Q: What does hybrid DFT (HSE06) give for tetragonal Ag1 Cd1 Cu1 Ge1 Se4 [I-4]?
A: The theoretical largest energy gap near the Fermi level is 0.793 eV and the theoretical HOMO-LUMO gap is 0.793 eV.

Task: estimate the r2SCAN+SOC result for tetragonal La1 Pd2 Sc1(110) surface [P4/mmm] (thickness t = 4.8 Å).
Answer: E_surf 0.9 J/m2

Q: What does DFT (PBEsol) give for trigonal Cs2 F6 Fe1(11-20) surface [P-3m1] (thickness t = 12.2 Å)?
A: The ionization potential (IP) is 5.5 eV.

Experiment gives MgF2 (P42/mnm) a volume of 10.73 Å³/atom (diffraction).
Task: estimate the SevenNet-l3i5 (machine-learned potential) result for alpha-PbO2-type magnesium fluoride.
Answer: cell volume per atom 11 A^3/atom

Task: estimate the hybrid DFT (HSE06) result for the Cd_Ca defect in cubic Ca1 In1 Pd1 Pt1 [F-43m] (1 of 8 replaced).
Answer: density of states within about 0.4 eV of the Fermi energy 0.367 states/eV per atom

Task: estimate the HLE17 result for rhombohedral Br3 In1 Sn1 [R-3].
Answer: average electron effective mass 0.93 m0

Task: estimate the DFT (PBEsol) result for the Cd_Cu defect in θ-Al2Cu (25% Cd-doped).
Answer: density of states within about 0.4 eV of the Fermi energy 0.310 states/eV per atom

Q: What does DFT (PBEsol) give for C substituting for N in PdCu3N [Pm-3m] (1 in 8)?
A: The density of states within about 0.4 eV of the Fermi energy is 0.146 states/eV per atom.